Computed values

| Compound | Space group | Case | Method | Remark | Result | lab value |
|---|---|---|---|---|---|---|
| monoclinic Ge₄SSeTe₂ | No. 12 | - | DFT (LDA) | doubtful: it includes the strain energy of another functional's geometry | E_form -0.1 eV/atom | - |
| SnSi3O8 | Cmmm | -1.2% uniaxial strain along [100] | rigid-ion Morse (force field) | - | strain energy 1.473 meV per atom; uniaxial stress (tension positive) -4.326 GPa | - |
| rhombohedral Sn₂ZnMgO₆ | No. 146 | +2% biaxial strain in the (0001) plane | DFT-PBEsol | - | strain energy 9.263 meV per atom; mean biaxial stress (tension positive) 6.727 GPa | - |
| NaAg2BN2 | I4/mmm | - | DFT-PBEsol | - | mean atomic volume 14 Å3/atom | - |
| rhombohedral ordered PbS₀.₇₅Se₀.₂₅ | No. 166 | +4.5% shear strain between [1-100] and [0001] | DFT-PBE | - | average nearest-neighbor distance ⟨dNN⟩ 2.987 Å; shortest S–neighbor distance in the first coordination shell 2.976 Å; maximum distance from S to its first-shell neighbors 3.076 Å | - |
| tetragonal ScFeLa₂O₆ | No. 123 | - | DFT-PBEsol | - | mean atomic volume 12 Å3/atom | - |
| β-Ni₄Mo | - | - | DFT-PBE | - | mean atomic volume 12 Å3/atom | volume = 11.66 Å³/atom (diffraction) |
| 2H-AlN | - | -2.4% biaxial strain in the (10-10) plane, other dimensions held | WC | - | direction-averaged hole mass mh (harmonic mean) 0.676 m0 | - |